r²SCAN run on In2S3 (R-3c) finished: volume = 22.3 Å3/atom [lab value: volume 21.83 Å³/atom (diffraction)]
r²SCAN run on Sr-La-Zn compound SrLa2Zn3 (P4/mmm), at the lattice parameters of CaLa2Zn3 finished: average DOS within approximately ±0.2 eV of the Fermi level = 0.721 states/eV per atom, direction-averaged Drude plasma frequency = 3.639 eV, ab-plane unscreened plasma frequency = 3.836 eV, Drude plasma frequency for light polarized along c = 3.207 eV, directionally averaged resistivity–mean free path product = 19.40 10⁻¹⁶ Ω m², (ρλ)_ab = 17.45 10⁻¹⁶ Ω m²
r2SCANh run on CaAg2Te2 (P-3m1), on the lattice of SrAg2Te2 finished: theoretical direct gap Eg,dir = 1.851 eV
TASK run on disilicon hexabromide (R-3), at p = 2 GPa finished: theoretical electronic band gap = 5.47 eV
evGW0@r2SCAN run on ordered Mg0.5Zn0.5O (P4/mmm), +0.5% uniaxial deformation along [110] finished: theoretical electronic band gap = 4.07 eV [lab value: Mg0.5Zn0.5O (alloy, P63mc): band gap 4.5 eV (film)]
HSE run on BeZn2STe2 (P63mc), -1.5% biaxial strain in the (11-20) plane finished: lattice strain perpendicular to the (11-20) planes = 1.116 %
HSE run on Hf-In-Sn compound HfInSn (Cmcm) (remark: doubtful: the k-mesh, or the interpolation on it, may be too coarse) finished: average DOS within approximately ±0.2 eV of the Fermi level = 0.413 states/eV per atom
HSE run on Hf-Nb-Al compound HfNb2Al (P4/mmm), at the lattice parameters of TaNb2Al finished: theoretical electronic band gap = 0.00 eV
PET-MAD-S 1.6 (machine-learned potential) run on AlIn3NP3 (Cm), [100]–[010] shear strain: +1.2% (remark: without LO-TO splitting) finished: maximum zone-center phonon frequency (no LO-TO splitting) = 643 cm^-1
GGA-PBEsol run on LaFeGa5 (P4/mmm), on the lattice of ScFeGa5 finished: lowest optical-branch frequency at the BZ center (negative for an imaginary mode) = 84.64 cm^-1
r²SCAN run on Cu4SSeTe2 (P3m1), +2% biaxial strain in the (10-10) plane finished: lowest optical-branch frequency at the BZ center (negative for an imaginary mode) = 36.48 cm^-1
r²SCAN run on Ba4Au2CuAgAs4 (Imm2) finished: volume = 27.1 Å3/atom
PET-OMat-S (machine-learned potential) run on ordered Si0.5Ge0.3Sn0.2 (R3m), at p = 4 GPa (remark: without LO-TO splitting) finished: maximum zone-center phonon frequency (no LO-TO splitting) = 493 cm^-1
rVV10 run on ZnTlAlS3Te (P1) (remark: doubtful: it includes the strain energy of another functional's geometry) finished: formation energy per atom = -0.63 eV atom⁻¹
vdW-DF-C09 run on SrGeSe2 (Cm) finished: volume = 27.6 Å3/atom
MACE-MPA-0 (machine-learned potential) run on yttrium gallium copper oxide (YGa2Cu3O6) (C2/m) finished: volume = 12.8 Å3/atom